Calculated properties

beta-lead(II) oxide in Pbcm by HSE06 => computed direct band gap 3.231 eV [expt.: PbO (P4/nmm): smallest direct gap 2.84 eV (300 K, optical absorption)]
Sn2N2BrI in Pmm2 by HSE06+D3(BJ) => computed direct band gap 2.105 eV
C5H10CdN4O4S2 in P212121, under an applied pressure of 2 GPa by PBEsol+D3(BJ) => computed direct band gap 3.533 eV
BaAg2GeS3Se in P21, biaxially strained by -3% in the (100) plane, cell otherwise fixed by HSE12 => computed direct band gap 1.890 eV
NaAlSnPbO6 in R3 by HSE12s => computed direct band gap 2.718 eV
Cs3RbO2 in P-4m2 by HSE06 => computed direct band gap 2.743 eV
barium dititanate in Pnma, (100) plane strained biaxially by +1.5% by GW (G0W0 from r²SCAN) => computed direct band gap 5.012 eV
bismuth oxysulfide in Pnnm by rSCAN => computed direct band gap 1.649 eV
SnGe2C3Si2 in P1, -1.2% biaxial strain in the (001) plane by r²SCAN0 => computed direct band gap 1.424 eV
KAlTe2 in Immm by HSE06 => computed direct band gap 2.490 eV, energy difference ΔE with respect to the C2/c phase 47.22 meV per atom
ruthenium tetroxide in C2/c by DD-r²SCANH => computed direct band gap 4.754 eV
Bi2Si2O7 in C2/m, (001) plane strained biaxially by +1% by GW (G0W0 from HSE06) => computed direct band gap 4.122 eV
C10H4N2S2 in P21/c, (010) plane strained biaxially by +2% by DD-r²SCANH => computed direct band gap 3.835 eV
hexagonal tungsten trioxide in P6/mmm, biaxially strained by +2% in the (11-20) plane, cell otherwise fixed by GGA-PBEsol => computed direct band gap 1.239 eV [expt.: unstrained WO3 (P21/c): smallest direct gap 3.5 eV (direct optical gap, photoelectrochemical)]
LaYCN2O2 in P3m1 by LDA => computed direct band gap 3.675 eV
SbNS2F6 in C2/m, at 4 GPa by HSE06+D3 => computed direct band gap 3.398 eV